crystal, symmetry, system, experiment, functional, remark, result
GeSi₄C₅, P3m1, "Bi(Si) (site 2 of 4), on 1 of 16 sublattice sites", -, optB88-vdW, doubtful: it includes the strain energy of another functional's geometry, energy of substitution 6.72 eV
CoSe, P3̄m1, "Sb(Co), on 1 of 18 sublattice sites", -, DFT (PBEsol), doubtful, total magnetic moment per cell 1.416 Bohr magnetons
LiO4I, I41/a, -, LiO4I (P21/c): volume = 14.40 Å³/atom (diffraction), PBE+D3(BJ), -, atomic volume 12.3 Å³/atom
Ca₂AgGa (010), Amm2, thickness t = 6.1 Å, -, DFT (PBE), -, "near-Fermi-level density of states (DOS, window half-width ≈ 0.2 eV) 0.777 states/eV per atom"
NiAs₂ (001), C2/c, thickness t = 13.1 Å, -, DFT (PBE), -, vacuum work function 4.75 eV
Sr3P4, Cc, "Ge substituting for P (8-fold site), 1 in 16", -, SevenNet-0 (machine-learned potential), -, energy of substitution 0.69 eV
HfTiNb₂N₄, Pmm2, "neutral Vac(Ti), 32 atoms/cell", -, DFT (PBEsol), -, "near-Fermi-level density of states (DOS, window half-width ≈ 0.4 eV) 0.375 states/eV per atom"
TaSSe, P2₁/m, "atomically thin sheet, 1-layer", -, r2SCAN+D3(BJ), -, "near-Fermi-level density of states (DOS, window half-width ≈ 0.2 eV) 0.467 states/eV per atom"